r2SCAN+rVV10 predicts that monoclinic Y2GeSiO7 (Cm, No. 8) has a cell volume per atom of 13.5 A^3/atom. PBEsol gives rosiaite-type PbSb2O6 (+1.6% isotropic strain within the (10-10) plane) a low-frequency dielectric constant of 19.2. PET-OMAD-S+D3(BJ) (machine-learned potential) gives SiC (F-43m) (on the lattice of GeC) (remark: without LO-TO splitting) a highest Γ-point phonon frequency of 682 cm^-1. When unstrained SiC (3C (zinc blende), F-43m) is measured, the highest zone-centre phonon is 797.5 cm⁻¹ (292 K, FTIR reflectance). PBEsol gives rhombohedral BiOF (R-3m, No. 166) (remark: without LO-TO splitting) a highest Γ-point phonon frequency of 474 cm^-1. PBEsol gives tetragonal Cd6S5Se (P-4m2, No. 115) a bulk modulus of 60 GPa. PBEsol gives monoclinic Ga3Al2InSb6 (Cm, No. 8) (ε_[100] = -1.6%, uniaxial) a cell parameter a of 6.119 Å, a lattice parameter b of 17.09 Å, a unit-cell parameter c of 6.023 Å, a ρ of 6.569 g/cm³, a ⟨dNN⟩ of 2.833 Å and a shortest In nearest-neighbour distance of 2.923 Å. PBEsol gives Cd4GeS6 (Cc) an average Ge-site bond length (4 nearest neighbors) of 2.212 Å. rSCAN gives a two-dimensional crystal of SnSb2S2Te2 (remark: doubtful) an E_vac − E_CBM of 4.92 eV.